formula & symmetry & system & expt. & functional & remark & result \\
\hline
IrSe2 & Pnma & - & - & RPBE & - & formation energy from the elements -0.24 eV per atom \\
omeiite (OsAs2) & Pnnm & on the r2SCAN structure & optical gap 0.9 eV (at 300 K, by optical reflection, on a polycrystal) & HSE06 with spin-orbit coupling & - & computed bandgap energy 1.21 eV \\
RbAuI$_3$ & C2/m, No. 12 & - & volume 40.85 Å³/atom (295 K, diffraction) & r2SCAN+D3 & - & volume 40.3 A^3/atom \\
BiTeI & P3m1, No. 156 & - & highest zone-centre phonon 150 cm⁻¹ (trigonal layered ambient-pressure phase, single crystal, polarised Raman spectroscopy) & PET-OMat, harmonic, on a structure that the potential relaxed and DFT didn't & without LO-TO splitting & ω$_{max}$(Γ) 149 cm⁻¹ \\
CuP2 & P21/c & - & volume 16.14 Å³/atom (diffraction) & HSEsol & - & volume 15.7 A^3/atom \\
yellow-phase CsSnI$_3$ & Pnma, No. 62 & structure relaxed with r2SCAN+rVV10 & - & B3LYP & - & computed minimum direct band gap 3.22 eV \\
spinel MnFe2O4 & Fd-3m & - & MnFe2O4 (Fd-3m): band gap 1.5 eV (nanostructure, 6 nm, diffuse reflectance) & r2SCAN+U & - & computed bandgap energy 1.03 eV \\
3C-SiC & - & - & electronic permittivity 6.5 (3C) & PBE0 & - & ε$_∞$ 6.27 \\